r2SCAN meta-GGA gives D022 VPt3 (No. 139) a maximum on-site magnetic moment of 1.36 Bohr magnetons, a magnetization of 0.00 T, a magnitude of the spin polarisation of the Fermi-level density of states of 0.0 % and an energy by which FM order is favored over the best competing order of -21 meV per magnetic atom. As measured, it has a saturation moment per atom of 0.025 μB (4.2 K, high-field magnetization to 150 kOe). As measured, VPt3 (phase not stated) has an ordered moment of 1 μB (for V, 1.7 K, atomically ordered).
r2SCAN meta-GGA gives AlB2-type ytterbium diboride (remark: the magnetic order is undecided) a maximum on-site magnetic moment of 0.39 Bohr magnetons, a magnetization of 0.00 T, a magnitude of the spin polarisation of the Fermi-level density of states of 0.0 % and an energy by which FM order is favored over the best competing order of -1 meV per magnetic atom.
r2SCAN+rVV10 gives La2CoSn4 (No. 38) a maximum on-site magnetic moment of 1.26 Bohr magnetons, a magnetization of 0.00 T, a magnitude of the spin polarisation of the Fermi-level density of states of 0.0 % and an energy by which FM order is favored over the best competing order of -17 meV per magnetic atom.
r2SCAN meta-GGA predicts that CeRuBN (No. 129) has a maximum on-site magnetic moment of 0.69 Bohr magnetons, a magnetization of 0.18 T and a magnitude of the spin polarisation of the Fermi-level density of states of 53 %.
r2SCAN meta-GGA predicts that 3R-silver iron oxide has a maximum on-site magnetic moment of 3.88 Bohr magnetons, a magnetization of 0.00 T and an energy by which FM order is favored over the best competing order of -40 meV per magnetic atom.
r2SCAN meta-GGA gives ThFe2Si2 (No. 139) a maximum on-site magnetic moment of 2.31 Bohr magnetons, a magnetization of 0.00 T, a magnitude of the spin polarisation of the Fermi-level density of states of 0.0 % and an energy by which FM order is favored over the best competing order of -43 meV per magnetic atom.
r2SCAN meta-GGA gives Ti3WRe (No. 160) a maximum on-site magnetic moment of 0.16 Bohr magnetons, a magnetization of 0.05 T, a magnitude of the spin polarisation of the Fermi-level density of states of 16 % and an energy by which FM order is favored over the best competing order of 1 meV per magnetic atom.
r2SCAN+U gives Li4Ni3FeO8 (No. 2) a maximum on-site magnetic moment of 3.96 Bohr magnetons, a magnetization of 0.00 T and an energy by which FM order is favored over the best competing order of -3 meV per magnetic atom.
r2SCAN meta-GGA gives ScTi3Fe8Si4 (Pm-3m) (remark: the magnetic order is undecided) a maximum on-site magnetic moment of 0.11 Bohr magnetons, a magnetization of 0.04 T, a magnitude of the spin polarisation of the Fermi-level density of states of 57 % and an energy by which FM order is favored over the best competing order of 1 meV per magnetic atom.
r2SCAN+rVV10 predicts that BaRhH2 (No. 63) has a maximum on-site magnetic moment of 0.12 Bohr magnetons, a magnetization of 0.04 T, a magnitude of the spin polarisation of the Fermi-level density of states of 25 % and an energy by which FM order is favored over the best competing order of 5 meV per magnetic atom.
r2SCAN meta-GGA predicts that NaCrSnS4 (No. 6) has a maximum on-site magnetic moment of 2.77 Bohr magnetons, a magnetization of 0.00 T and an energy by which FM order is favored over the best competing order of -20 meV per magnetic atom.
r2SCAN meta-GGA predicts that Rh2TaSn (No. 139) (remark: the magnetic order is undecided) has a maximum on-site magnetic moment of 0.16 Bohr magnetons, a magnetization of 0.08 T, a magnitude of the spin polarisation of the Fermi-level density of states of 22 % and an energy by which FM order is favored over the best competing order of 1 meV per magnetic atom.
r2SCAN meta-GGA predicts that cubic perovskite BaMoO3 (No. 221) has a maximum on-site magnetic moment of 0.82 Bohr magnetons, a magnetization of 0.00 T, a magnitude of the spin polarisation of the Fermi-level density of states of 0.0 % and an energy by which FM order is favored over the best competing order of -111.8 meV per magnetic atom.
r2SCAN+U gives Zn2VPO6 (R3) (remark: the magnetic order is undecided) a maximum on-site magnetic moment of 1.55 Bohr magnetons, a magnetization of 0.26 T and an energy by which FM order is favored over the best competing order of 0.0 meV per magnetic atom.
r2SCAN meta-GGA predicts that YZrS (No. 129) has a maximum on-site magnetic moment of 0.24 Bohr magnetons, a magnetization of 0.08 T, a magnitude of the spin polarisation of the Fermi-level density of states of 51 % and an energy by which FM order is favored over the best competing order of 7 meV per magnetic atom.
r2SCAN meta-GGA gives Lu5YNiCu3 (P4mm) (remark: the magnetic order is undecided) a maximum on-site magnetic moment of 0.20 Bohr magnetons, a magnetization of 0.00 T, a magnitude of the spin polarisation of the Fermi-level density of states of 0.0 % and an energy by which FM order is favored over the best competing order of -0.8 meV per magnetic atom.
r2SCAN+U predicts that Li3MnOF3 (No. 59) has a maximum on-site magnetic moment of 4.07 Bohr magnetons, a magnetization of 0.00 T and an energy by which FM order is favored over the best competing order of -88 meV per magnetic atom.
r2SCAN+rVV10 gives Cr2SeSBr2 (Pmm2) (remark: the magnetic order is undecided) a maximum on-site magnetic moment of 2.90 Bohr magnetons, a magnetization of 0.51 T and an energy by which FM order is favored over the best competing order of 0.0 meV per magnetic atom.
r2SCAN meta-GGA gives VO (Pmmn) a maximum on-site magnetic moment of 2.05 Bohr magnetons, a magnetization of 0.00 T and an energy by which FM order is favored over the best competing order of -455 meV per magnetic atom.
r2SCAN meta-GGA gives Y2In (No. 194) a maximum on-site magnetic moment of 0.35 Bohr magnetons and a magnitude of the spin polarisation of the Fermi-level density of states of 77 %.
r2SCAN meta-GGA predicts that TiCuH (No. 129) has a maximum on-site magnetic moment of 0.32 Bohr magnetons, a magnetization of 0.00 T, a magnitude of the spin polarisation of the Fermi-level density of states of 0.0 % and an energy by which FM order is favored over the best competing order of -7 meV per magnetic atom.
r2SCAN meta-GGA gives Nb3V2Ga3H (No. 193) a maximum on-site magnetic moment of 1.24 Bohr magnetons, a magnetization of 0.00 T, a magnitude of the spin polarisation of the Fermi-level density of states of 0.0 % and an energy by which FM order is favored over the best competing order of -66.6 meV per magnetic atom.
r2SCAN meta-GGA predicts that O3-NaTiO2 (remark: the magnetic order is undecided) has a maximum on-site magnetic moment of 0.67 Bohr magnetons, a magnetization of 0.00 T, a magnitude of the spin polarisation of the Fermi-level density of states of 0.0 % and an energy by which FM order is favored over the best competing order of -2 meV per magnetic atom.
r2SCAN meta-GGA gives Sr2CoH4 (No. 139) a maximum on-site magnetic moment of 0.27 Bohr magnetons, a magnetization of 0.00 T, a magnitude of the spin polarisation of the Fermi-level density of states of 0.0 % and an energy by which FM order is favored over the best competing order of -47 meV per magnetic atom.